DFT results

| Compound | Space group | Case | measured | Method | Atomic volume [A^3/atom] |
|---|---|---|---|---|---|
| GdNi | Cmcm | -2.4% axial strain in the [001] direction | unstrained GdNi (Cmcm): volume = 20.66 Å³/atom (diffraction) | PBE | 21 |
| ordered Sn0.125Ge0.125Si0.75 | R3m | under 2 GPa | - | LDA | 21 |